formula; space group; system; theory; remark; result; measured
MgS; P63mc; Cu substituting for Mg (site 1 of 2), 1 in 16; r²SCAN; -; "lattice parameter a 3.988 angstrom; cell length c 13.02 angstrom; avg. dopant–NN distance (4 neighbors) 2.347 angstrom; relative change in mean atomic volume -1.215 %"; -
TiZrO4; Cmmm; -; PBE; -; "lattice parameter a 6.778 angstrom; unit-cell parameter b 6.707 angstrom; cell length c 3.131 angstrom; ρ 4.739 g/cc; mean nearest-neighbour (NN) spacing 2.006 angstrom; average bond length from Zr to its 6 closest atoms 2.099 angstrom"; TiZrO4 (orthorhombic, Pbcn): density 5.15 g/cm³ (theoretical density from unit cell)
MnZn; Pm-3m; neutral missing Mn atom (v(Mn)), Mn-rich limit, 32-atom supercell; PBEsol; -; formation energy 0.50 eV; -
A15 trimolybdenum silicide; Pm-3n; W substitutional on Mo (W(Mo)), doped with 8.33% tungsten; PBEsol; -; "lattice parameter a 4.867 angstrom; avg. dopant–NN distance (14 neighbors) 2.827 angstrom; relative change in mean atomic volume 0.266 %"; -
MgAl2; Cmcm; (100) surface plane, 6.2-Å-thick slab; r²SCAN; doubtful: it includes the strain energy of another functional's geometry; surface energy per unit area 1.00 J/m^2; -
ordered HgS0.5Se0.5; P3m1; (11-20) surface plane, 8.5-Å-thick slab; PBEsol; -; surface energy per unit area 0.16 J/m^2; -
face-centered cubic elemental barium; -; (111) surface plane, 3.6-Å-thick slab; PBEsol; -; workfunction 2.27 eV; Ba (bcc, Im-3m): work function 2.5 eV (photoelectric)
ordered Al0.5In0.5; P4/mmm; -; PBEsol; doubtful: the cell and its end members may not have kept one structure; alloy formation energy referenced to the Fm-3m phases of aluminum and indium 157.5 meV atom⁻¹; -
B1 rubidium chloride; -; (001) surface plane, 13.1-Å-thick slab; LDA; -; IP 6.27 eV; -
diamond (carbon); -; -; PBEsol; -; "lattice parameter a 3.554 angstrom; ρ 3.555 g/cc; mean nearest-neighbour (NN) spacing 1.539 angstrom; minimum interatomic distance excluding H atoms 1.539 angstrom"; a = 3.567 Å (diamond, 298 K, recovered after high-pressure laser heating, powder XRD), density 3.51 g/cm³ (cubic)
ordered Sn0.5Ge0.5Te; Pmn2_1; Bi substitutional on Sn (Bi(Sn)), doped with 12.5% bismuth; rVV10; -; "lattice parameter a 4.383 angstrom; unit-cell parameter b 12.32 angstrom; cell length c 4.696 angstrom; avg. dopant–NN distance (3 neighbors) 3.059 angstrom; relative change in mean atomic volume -0.764 %"; -
Sc2GaAlO6; R3; neutral Sc vacancy (site 1 of 2), 40-atom cell; HSEsol; -; "calculated largest eigenvalue gap in the neighborhood of the Fermi level 4.138 eV; calculated HOMO-LUMO energy gap ΔEHL 1.345 eV; net spin magnetisation per cell 3 μB; largest local spin magnetic moment μ_spin 0.635 μB"; -
shandite Co3Sn2S2; -; neutral missing S atom (v(S)), 28 atoms per supercell; PBEsol; -; largest local spin magnetic moment μ_spin 0.713 μB; -
spinel ZnCr2Se4; -; neutral missing Zn atom (v(Zn)), pure-element reservoirs, 28-atom supercell; PET-OMat-S (machine-learned potential); -; formation energy 1.58 eV; -
ordered LiZnAs0.25P0.75; P-43m; -; PBE; doubtful; static εr 16.9; -
Al2NP; R3m; (11-20) surface, 6.9 Å film; HSE06; -; CBM depth below vacuum 3.53 eV; -
AuGa; Pnma; (010) surface plane, 5.6-Å-thick slab; r²SCAN; doubtful: it includes the strain energy of another functional's geometry; surface energy per unit area 0.86 J/m^2; -
PbAs2Se2Te2; R-3m; ultrathin sheet, number of layers: 1; rVV10; -; CBM effective mass 0.09 m₀; -
ordered Ga0.5Al0.5N; P3m1; (11-20) surface plane, 6.2-Å-thick slab; HSE06@PBE; -; calculated bandgap 3.61 eV; -
chalcopyrite ZnGeP2; I-42d; (110) surface, 5.8 Å film; PBEsol; doubtful: it includes the strain energy of another functional's geometry; surface energy per unit area 0.89 J/m^2; -
SnPbSe2; P4/mmm; -; LDA; doubtful: it includes the strain energy of another functional's geometry; ΔH_mix relative to PbSe (Fm-3m) and SnSe (Fm-3m) 3.205 meV atom⁻¹; -
B2 cobalt monoaluminide; -; (110) surface plane, 8.0-Å-thick slab; SevenNet-l3i5 (machine-learned potential); -; surface energy per unit area 1.80 J/m^2; -
Cd4MgZn3Se3Te5; Pm; -; r²SCAN; -; calculated bandgap 1.15 eV; -
HfTa2NbC4; I4/mmm; neutral missing Hf atom (v(Hf)), 32 atoms per supercell; PBE; -; near-Fermi-level density of states (DOS, window half-width ≈ 0.4 eV) 0.265 states/eV per atom; -
orthorhombic germanium(II) sulfide; Pnma; ultrathin sheet, 5-layer-thick film; LDA; -; IP 5.10 eV; GeS (orthorhombic (GeS-type, Pnma)): ionisation energy 5.7 eV (photoemission)
Ag2In; R3m; (11-20) surface plane, 7.6-Å-thick slab; LDA; doubtful; near-Fermi-level density of states (DOS, window half-width ≈ 0.2 eV) 0.297 states/eV per atom; -
potassium yttrium tetrafluoride; R-3m; (11-20) surface plane, 7.9-Å-thick slab; rev-vdW-DF2; -; CBM depth below vacuum 1.73 eV; -
β-aluminium hydride; -; neutral missing Al atom (v(Al)), 64 atoms per supercell; PBE; -; "average outward relaxation of the first-neighbor shell around the defect -0.361 angstrom; maximum host-atom displacement Δr_max 0.370 angstrom"; -
BaPtP; P2_13; neutral antisite Pt on the P sublattice (Pt(P)), 24 atoms per supercell; PBE; -; near-Fermi-level density of states (DOS, window half-width ≈ 0.4 eV) 0.390 states/eV per atom; -
LiBSiO4; I-4; neutral missing Si atom (v(Si)), pure-element reservoirs, 35-atom supercell; PBEsol; -; formation energy 15.03 eV; -
SnGeSiN4; Cc; Nb substitutional on Sn (Nb(Sn)), 1 of 4 replaced; PBE; -; "net spin magnetisation per cell 0.926 μB; largest local spin magnetic moment μ_spin 0.440 μB"; -
orthorhombic lanthanum dititanate; Cmc2_1; In substitutional on Ti (In(Ti)) (site 2 of 2), 1 of 8 replaced; HSE06; -; "calculated largest eigenvalue gap in the neighborhood of the Fermi level 2.568 eV; calculated HOMO-LUMO energy gap ΔEHL 1.855 eV; net spin magnetisation per cell 1 μB; largest local spin magnetic moment μ_spin 0.533 μB"; undoped La2Ti2O7 (P21): optical gap 4.0 eV